Ac4N2Se3 in C2/m, no. 12, on the lattice of Ac4N2S3 by HSE06 hybrid DFT → calculated Eg 2.11 eV
SrPtWO6 in P312, no. 149 by HSE06 hybrid DFT → calculated Eg 3.42 eV
ZnMnSn in P4/nmm, no. 129, on the lattice of MgMnSn by AM05 → calculated Eg 0.00 eV
SrTaNO2 in P4mm, no. 99 by DFT (PBEsol) (remark: doubtful: two programs disagree under PBEsol) → calculated Eg 0.90 eV [lab value: SrTaNO2 (I4/mcm): band gap 2.1 eV]
Zr3NiO in Cmcm, no. 63, +0.75% biaxial strain in the (010) plane by PBEsol+DMFT → calculated Eg 0.00 eV
Mg4ZnS4Te in I-4, no. 82 by LC-ωPBE → calculated Eg 8.67 eV
K2CaPbO4 in P2/m, no. 10 by r2SCAN meta-GGA → calculated Eg 1.69 eV
SrH2PbO2BrCl in Cm, +2% uniaxial strain along [100] by MS0 → calculated Eg 3.63 eV
half-Heusler ScPdSb in F-43m, +1.5% biaxial strain in the (001) plane by HSE06 hybrid DFT → calculated Eg 0.35 eV [lab value: unstrained ScPdSb (F-43m): band gap 0.23 eV]
K2ZrBr5I in I4mm by TASK → calculated Eg 3.37 eV
CsBiN in C2/m, +2% biaxial strain in the (010) plane by r2SCAN meta-GGA → calculated Eg 0.00 eV
LiSnAs in R-3m, -3% biaxial strain in the (10-10) plane, other dimensions held by HSE06 hybrid DFT → calculated Eg 0.00 eV